Computed values

## monoclinic Ga2AlTe3 [#12], neutral Te monovacancy (next to 3 Ga), 36-atom supercell
HSE06+D3(BJ) results
calculated largest Eg near the Fermi energy: 1.412 eV
calculated HOMO-LUMO gap: 1.412 eV

## rhombohedral Mg2InCr3S8 [#166], P-for-S substitution (next to 3 Cr and 1 Mg), 1/16 substitution
HSE06 results
remark: not the ground state
calculated largest Eg near the Fermi energy: 1.436 eV
calculated HOMO-LUMO gap: 0.000 eV
total magnetic moment per cell: 17 μ_B
maximum atom-resolved spin moment: 3.087 μ_B

## rhombohedral Li2MgMnF6 [#146]
DD-RSH-CAM results
calculated largest Eg near the Fermi energy: 10.89 eV
calculated HOMO-LUMO gap: 10.89 eV
maximum atom-resolved spin moment: 4.530 μ_B

## Pb4S3Se [Cmmm], neutral Pb vacancy (site 2 of 4), 32-atom cell
HSE06 results
calculated largest Eg near the Fermi energy: 0.978 eV
calculated HOMO-LUMO gap: 0.000 eV

## triclinic ordered Sn0.25Si0.25Ge0.5 [#1], Sb-for-Ge substitution (site 8 of 8), 1/16 substitution
HSE06 results
calculated largest Eg near the Fermi energy: 0.503 eV
calculated HOMO-LUMO gap: 0.000 eV

## pyrochlore-type La2Zr2O7
mBEEF results
calculated largest Eg near the Fermi energy: 4.693 eV
calculated HOMO-LUMO gap: 4.693 eV

## Ag2In2SiS6 [Cc]
HSE06 results
calculated largest Eg near the Fermi energy: 2.161 eV
calculated HOMO-LUMO gap: 2.161 eV
measured: optical gap = 2.0 eV (single crystal, 300 K)

## trigonal Bi2Sb4Te9 [#156], Sn-for-Sb substitution (site 2 of 4), 1/12 substitution
r2SCAN results
calculated largest Eg near the Fermi energy: 0.370 eV
calculated HOMO-LUMO gap: 0.000 eV

## Mg2Al2Se3Te2 [P-3m1], neutral Se vacancy (4-fold site), 36-atom cell
PBE0 results
calculated largest Eg near the Fermi energy: 2.824 eV
calculated HOMO-LUMO gap: 2.824 eV

## monoclinic Sn2BiSb3Te8 [#8]
DD-RSH-CAM results
calculated largest Eg near the Fermi energy: 0.422 eV
calculated HOMO-LUMO gap: 0.422 eV

## wurtzite MgTe [P63mc], V substituting for Mg, 1 in 18
M08-HX results
remark: doubtful
calculated largest Eg near the Fermi energy: 4.876 eV
calculated HOMO-LUMO gap: 4.876 eV
measured: undoped MgTe (β, wurtzite, P63mc): band gap = 3.49 eV (direct)

## hexagonal FrYO2 [#194]
HSE06 results
calculated largest Eg near the Fermi energy: 3.980 eV
calculated HOMO-LUMO gap: 3.980 eV

## rhombohedral Li7TaO6 [#146], Al-for-Li substitution (site 1 of 3), 1/14 substitution
PBEsol results
calculated largest Eg near the Fermi energy: 3.558 eV
calculated HOMO-LUMO gap: 0.000 eV

## RbAu2AsS4 [I222]
DD-r²SCANH results
calculated largest Eg near the Fermi energy: 2.657 eV
calculated HOMO-LUMO gap: 2.657 eV

## rhombohedral CaTiO3 [#148]
LDA results
calculated largest Eg near the Fermi energy: 3.684 eV
calculated HOMO-LUMO gap: 3.684 eV
measured: CaTiO3 (Pnma): band gap = 3.6 eV (approximate)

## monoclinic Ca5MgS6 [#12], In-for-Ca substitution (site 1 of 3), dopant: In, 20%
r2SCAN results
calculated largest Eg near the Fermi energy: 1.595 eV
calculated HOMO-LUMO gap: 0.000 eV

## tetragonal HfV2WO10 [#75], neutral O self-interstitial, 28-atom supercell
r2SCAN results
calculated largest Eg near the Fermi energy: 1.183 eV
calculated HOMO-LUMO gap: 1.183 eV

## orthorhombic ZnGa2O4 [#74], Al-for-Zn substitution, 1/4 substitution
AM05 results
calculated largest Eg near the Fermi energy: 1.303 eV
calculated HOMO-LUMO gap: 0.000 eV

## trigonal HgB2C8N8 [#164], neutral B monovacancy, 38-atom supercell
r²SCAN+D4 results
calculated largest Eg near the Fermi energy: 1.950 eV

## monoclinic SnHfGe2O7 [#5], Ga-for-Ge substitution, dopant: Ga, 16.7%
GW (G0W0@HSE06) results
remark: doubtful
calculated largest Eg near the Fermi energy: 2.348 eV

## orthorhombic CuGeO3 [Pmma], Pt substituting for Ge, 1 in 8
HSE06+D3(BJ) results
remark: not the ground state
calculated largest Eg near the Fermi energy: 2.031 eV
calculated HOMO-LUMO gap: 2.031 eV
total magnetic moment per cell: 8 μ_B
maximum atom-resolved spin moment: 0.772 μ_B
measured: undoped CuGeO3 (orthorhombic chain germanate, Pmma): band gap = 3.5 eV (optical absorption)

## orthorhombic Ca2HfO4 [#55]
r2SCAN results
calculated largest Eg near the Fermi energy: 4.366 eV
calculated HOMO-LUMO gap: 4.366 eV

## monoclinic Cu3Ga3Se2Te4 [#5], Pb-for-Cu substitution (site 1 of 3), 1/6 substitution
r²SCAN+rVV10 results
calculated largest Eg near the Fermi energy: 0.320 eV
calculated HOMO-LUMO gap: 0.000 eV

## monoclinic SiSe2 [#14], Be-for-Si substitution (site 2 of 2), 1/8 substitution
HISS results
calculated largest Eg near the Fermi energy: 2.702 eV
calculated HOMO-LUMO gap: 2.702 eV
measured: undoped SiSe2 (phase not stated): band gap = 2.4 eV